Computed values

When AsI3 (R-3) at ambient pressure is measured, the band gap is 2.08 eV (293 K, indirect, optical absorption). PBE0 predicts that AsI3 (space group R-3, #148) (under an applied pressure of 1 GPa) has a calculated band gap of 3.25 eV.
PBE0 gives ScInN2 (space group R-3m) a calculated band gap of 3.74 eV.
In the lab, unstrained O2Ti (rutile, P42/mnm) shows a band gap of 3.0 eV (direct). GW (G0W0@PBE) gives rutile (O2Ti) (+0.5% biaxial strain parallel to (001)) a calculated band gap of 3.17 eV.
Experimentally, In0.25Ga0.75N (alloy, P63mc) has a band gap of 2.55 eV (film, 105 nm, 295 K, optical transmission). r2SCAN+rVV10 gives ordered In0.25Ga0.75N (space group Cm, #8) (+3% biaxial strain parallel to (100)) a calculated band gap of 1.18 eV.